Calculated properties

PBE0 predicts that Fe$_{7}$C$_{3}$ (space group Pnma) (remark: it relaxed far from the starting structure) has a lattice constant a of 4.753 Å, a lattice constant b of 6.669 Å and a lattice constant c of 12.544 Å. Experimentally, it has a = 4.537, b = 6.892, c = 11.913 Å (diffraction, on the paper's own axes).
MS2 gives Mo$_{5}$Ge$_{3}$ (space group P6$_{3}$/mcm) a net magnetic moment of 0.00 μB per atom.
r²SCAN, corrected for spin-orbit coupling predicts that platinum diselenide (space group P$\bar{3}$m1) has a formation energy of -0.45 eV per atom.
PBE0 predicts that beta-lead(IV) oxide (space group P4$_{2}$/mnm) has a calculated least direct gap of 0.99 eV.
r²SCAN+D4 gives molybdenum borocarbide (space group Cmcm) a lattice constant a of 3.090 Å, a lattice constant b of 17.354 Å and a lattice constant c of 3.058 Å.
PBEsol gives LuIr2 (space group Fd-3m) a formation energy of -0.78 eV per atom.
revPBE predicts that Eu3Sb4S9 (space group Pnma) (remark: it relaxed far from the starting structure) has a net magnetic moment of 1.29 μB per atom.
LAK predicts that Sn$_{3}$HgCs$_{2}$Se$_{8}$ (space group P2$_{1}$2$_{1}$2$_{1}$) has a volume of 36.4 Å³ per atom. Experimentally, it has a volume of 33.20 Å³/atom (293 K, diffraction).
optB86b-vdW predicts that L12 Pt$_{3}$Y (space group Pm$\bar{3}$m) has a lattice constant a of 4.095 Å. Measurements on it find a = 4.075 Å (ordered Cu3Au type).
PBEsol predicts that cobalt triantimonide skutterudite has an elastic constant C33 of 205 GPa, an elastic constant C44 of 53.6 GPa and an elastic constant C66 of 53.6 GPa.
G0W0@r²SCAN, plus r²SCAN's shift by spin-orbit coupling predicts that c-zirconium(IV) nitride (space group I$\bar{4}$3d) (geometry: r2SCAN) has a calculated least direct gap of 1.45 eV. In the lab, it shows a band gap of 1.6 eV (cubic Th3P4 type, direct; spectroscopy combined with theory, soft X-ray spectroscopy).
revPBE predicts that GdPd (space group Cmcm) has a spin moment of Gd of 6.98 μB.
HSEsol gives thulium nickel borocarbide (space group I4/mmm) a Debye temperature of 462 K. Measurements on TmNi2B2C (phase not stated) find a Debye temperature of 320 K (1.5 to 400 K, calorimetric, specific heat).
revPBE gives sodium metasilicate (space group Cmc2$_{1}$) a lattice constant a of 10.743 Å, a lattice constant b of 6.234 Å and a lattice constant c of 4.945 Å. Experiment gives it a = 10.43, b = 6.02, c = 4.81 Å (diffraction, on the paper's own axes).
LDA gives NaBrO3 (space group P213) an electronic permittivity of 3.10.
PBE+D3 predicts that α-tungsten hexachloride has a volume of 25.9 Å³ per atom. In the lab, it shows a volume of 25.50 Å³/atom (diffraction).
BLYP gives rhodium sesquioxide (space group R$\bar{3}$c) a lattice constant a of 5.249 Å and a lattice constant c of 14.214 Å. In experiments on it, a = 5.11, c = 13.83 Å (D5_1 type (corundum)).
r²SCAN0 predicts that Sc3CrO6 (space group R-3) (remark: in its own antiferromagnetic order) has a net magnetic moment of 0.00 μB per atom.
PBE+D3 gives calcium pyrotantalate (space group C2) a formation energy of -3.09 eV per atom.
optB88-vdW predicts that C54 TiSi2 (space group Fddd) has a bulk modulus of 134 GPa. In the lab, it shows a bulk modulus of 148.9 GPa (single crystal, Hill average of Nakamura's measured elastic constants).
B3LYP gives defect chalcopyrite In$_{2}$HgTe$_{4}$ a volume of 39.1 Å³ per atom. Experimentally, it has a volume of 33.81 Å³/atom (diffraction).
rev-vdW-DF2 predicts that tetragonal cesium superoxide (space group I4/mmm) has a lattice constant a of 4.353 Å and a lattice constant c of 7.251 Å. Measurements on it find a = 6.293 Å (tetragonal).
HSE06+D3 predicts that CsCl-type thallium(I) bromide has a calculated least direct gap of 2.42 eV. In experiments on it, the smallest direct gap is 3.02 eV (CsCl structure, 4.2 K, X6+ to X6-).
HSE06 gives orthorhombic lithium indium sulfide a calculated band gap of 3.34 eV. Experiment gives it a band gap of 3.6 eV.